Task: estimate the r2SCAN result for TmFe4Si2 (space group P42/mnm) (no spin).
Answer: density 8.38 g/cm³ and states at Fermi level 1.474 per eV per atom

Task: estimate the PBE0 result for Ba4CaMgSi8B4O28 (space group Cm).
Answer: net moment 0.00 μB per atom

Task: estimate the r2SCAN result for an O_{i} center in Ta3Ge (space group P4_2/n).
Answer: binding energy of one added O atom 2.91 eV, volume that one added O atom takes up 8.6 Å³ and change of the cell's net moment with one O atom added 0.00 μB

Q: What does r2SCAN give for CaAgBi2 (space group I4/mmm) (elements: metals)?
A: The energy of the cheapest swap of two unlike atoms is 0.61 eV.

Q: What does r2SCAN give for Ti8CoOs3 (space group P4/mmm) (remark: the magnetic order is undecided)?
A: The net moment is 0.00 μB per atom.

Task: estimate the r2SCAN result for MnFe6Co5 (space group Cmmm).
Answer: density 8.20 g/cm³, energy above competing phases 62 meV/atom, cohesive energy 4.71 eV/atom and states at Fermi level 0.46 per eV per atom

Q: What does r²SCAN+rVV10 give for TiPdCu2 (space group Pmmn)?
A: The energy of formation is -0.31 eV per atom.

Task: estimate the RPBE result for the (10-10) surface of GaSbO2 (space group P6_3/mmc).
Answer: adsorption energy of O by RPBE 0.81 eV, adsorption energy of Cl by RPBE -0.63 eV and adsorption energy of O less that of Cl by RPBE 1.43 eV

Task: estimate the r²SCANh result for Sc2GeTe4 (space group C2/m).
Answer: net moment 0.00 μB per atom

Q: What does r2SCAN give for the (110) surface of AgCuSe2 (space group P2_1/c) (remark: perhaps lowered by a distortion)?
A: The surface energy is 0.28 J/m².

Task: estimate the r²SCAN+rVV10 result for CaHf4Se8 (space group R-3m).
Answer: volume 25.4 Å³ per atom

Task: estimate the r2SCAN result for the (010) surface of Hf3Zr6N (space group Cmc21).
Answer: surface energy 1.86 J/m²

In experiments on Au2O(SeO3)2 (Pba2), the volume is 14.18 Å³/atom (diffraction).
Task: estimate the r²SCAN+rVV10 result for Au2O(SeO3)2 (space group Pcca) (NSP calculation).
Answer: volume 15.9 Å³ per atom

Q: What does r²SCAN+U+rVV10 give for BiNi2SbO6 (space group P-1)?
A: The net moment is 0.00 μB per atom.

Task: estimate the r2SCAN result for PtAsS (space group P2_13).
Answer: calculated band gap 0.00 eV

Q: What does PBEsol give for CoNi7Si8 (space group P-1)?
A: The bulk modulus is 189 GPa.

Task: estimate the r2SCAN result for Sr2MnO4 (space group I4/mmm) (temperature: 300).
Answer: share of the heat-carrying phonons' scattering that is by four-phonon collisions at 300 K by the Boltzmann equation in r2SCAN 5.6 % and free path beyond which half of the heat is carried at 300 K by the Boltzmann equation in r2SCAN 47.9 nm

Task: estimate the r²SCAN, from the Fermi surface result for YCuSi (space group P6_3/mmc).
Answer: mean plasma frequency 2.85 eV

Q: What does derived from HSE06, and from the study of self-trapping (r²SCAN, with the carrier's self-interaction removed), with any spin-orbit correction give for K2TeO3 (space group P-3)?
A: The calculated band gap, with any spin-orbit shift, less the depth of the self-trapped hole's level is 3.11 eV.

Q: What does r2SCAN give for NpPd5Al2 (space group I4/mmm)?
A: The largest atomic moment is 3.63 μB, the magnetisation is 0.00 T, the size of the spin polarisation at Fermi level is 0.00 % and the lead of parallel spins over the best other order is -6 meV per magnetic atom.

Task: estimate the QSGW result for LaRhS3 (space group Pnma).
Answer: calculated band gap 1.37 eV

Task: estimate the r²SCAN, without spin-orbit coupling result for Bi4Ta2O11 (space group P-1).
Answer: mean electron mass 2.60 electron masses

Q: What does r2SCAN give for schafarzikite-type NiSb2O4?
A: The net moment is 0.00 μB per atom.

Q: What does r2SCAN give for the (10-10) surface of ThTiGe3 (space group P63/mmc)?
A: The work function is 4.07 eV.